First-principles data

| crystal | space group | system | functional | remark | result | lab value |
|---|---|---|---|---|---|---|
| PtPd3CuAl3 | P4mm | - | SevenNet-0 (machine-learned potential) | doubtful: it relaxed to a cell whose proportions differ from the given one's by over 8% | volume 14.4 Å³ per atom | - |
| SnSi3C4 | P-43m | - | LDA | - | computed band gap 1.70 eV | - |
| RhCu2Al | P2/m | on the lattice of NiCu2Al | PBEsol | - | density of states within about 0.2 eV of the Fermi level 0.382 states/eV per atom; mean Fermi velocity 5.665 10⁵ m/s | - |
| Fe2Sn | Cmmm | - | PBE | - | net moment 0.00 μB per atom | - |
| cadmium(II) iodide (CdI2) | - | ultrathin sheet | r2SCAN | - | electron affinity 3.75 eV | - |
| TiSi3C4 | P3m1 | - | LDA | - | energy of formation -0.16 eV per atom | - |
| Pb2BiNbO6 | Amm2 | - | PBE | doubtful | hole mass (harmonic mean over directions) 0.910 m_e | - |
| CsGeI2Br | Pmmm | at a pressure of 0.5 GPa | PBE | - | computed smallest direct gap 1.842 eV | - |
| PtAl7 | R-3m | - | EAM (force field) | doubtful: it relaxed to a cell whose proportions differ from the given one's by over 8% | bulk modulus 87 GPa | - |
| Au3Sn | Fm-3m | - | PBEsol | - | volume 18.7 Å³ per atom | - |
| Ca2Zn3O5 | Immm | - | PBEsol | - | volume 11.8 Å³ per atom | - |
| Cs2BaSnI6 | P4/m | ε_biax = -1% in the (001) plane | HSE06@PBE | - | computed smallest direct gap 2.147 eV | - |
| hafnium dioxide (HfO2) | P21/c | lattice fixed to that of TiO2 | PBEsol | doubtful | hole mass (harmonic mean over directions) 0.869 m_e | - |
| InH2F | P4/mmm | - | LDA | - | density of states within about 0.2 eV of the Fermi level 0.070 states/eV per atom | - |
| HfSi3C2Ge2 | P3m1 | - | PBE | - | lattice constant a 3.134 Å; lattice constant c 14.15 Å; density 5.961 g/cm³; mean distance to the nearest neighbour 2.149 Å; shortest distance from Ge to its first shell of neighbours 2.429 Å; longest distance from Ge to its first shell of neighbours 2.707 Å | - |
| BeSc3PS4 | P-43m | - | GW (G₀W₀@PBE) | - | computed band gap 2.29 eV | - |
| Cr3Nb3C4 | P-3m1 | at a pressure of 5 GPa | PBEsol | - | density of states within about 0.2 eV of the Fermi level 0.937 states/eV per atom | - |
| Zn3In2Si3N8 | Pm | uniaxial [100] strain of -1% | LDA | doubtful | hole mass (harmonic mean over directions) 0.820 m_e | - |
| Li8HfO6 | R-3 | - | SevenNet-l3i5 (machine-learned potential) | - | volume 9.1 Å³ per atom | - |
| TaRuN2 | P-3m1 | - | PET-OMat-S (machine-learned potential) | - | bulk modulus 279 GPa | - |
| Ga5BAs6 | P3m1 | -1.5% biaxial strain in the (10-10) plane | PBEsol | - | volume 21.1 Å³ per atom | - |
| MnCoNi2B4 | Pm | - | PBE | - | mean distance from the Mn site to its 7 nearest neighbours 2.123 Å | - |
| Pb4C3Ge | P3m1 | - | PBE | doubtful: it includes the strain energy of another functional's geometry | energy of formation 1.25 eV per atom | - |
| tetragonal zirconium oxide | - | - | LDA | doubtful: it includes the strain energy of another functional's geometry | energy of formation -3.82 eV per atom | ZrO2 (phase not stated): formation enthalpy -1090 kJ/mol (298 K) |
| Pt2NiCu3 | P-3m1 | - | EAM (force field) | - | lowest optical phonon at the zone centre (negative if imaginary) 39.68 cm⁻¹ | - |
| ScTaO4 | P-4m2 | - | r2SCAN | - | computed smallest direct gap 3.422 eV | - |
| MoAl2 | I4/mmm | - | MACE-MPA-0 (machine-learned potential) | - | energy of formation -0.11 eV per atom | - |
| Al2SeS | - | ultrathin sheet | PBE | - | computed band gap 2.03 eV | - |
| Fe5Co3 | Im-3m | - | LDA | - | net moment 2.23 μB per atom | - |
| potassium hexafluorotitanate(IV) (K2TiF6) | P-3m1 | strained +4.5% in shear between [11-20] and [1-100] | PBEsol | - | mean distance to the nearest neighbour 2.073 Å; shortest distance from Ti to its first shell of neighbours 1.868 Å; longest distance from Ti to its first shell of neighbours 1.877 Å | - |
| Tl3AsSe2S | Cm | at 4 GPa | SevenNet-l3i5 (machine-learned potential) | - | volume 25.8 Å³ per atom | - |
| trigonal selenium | P3221 | ε_biax = -1% in the (0001) plane | PBE+D3 | - | volume 25.5 Å³ per atom | unstrained Se (P3221): volume 27.10 Å³/atom (diffraction) |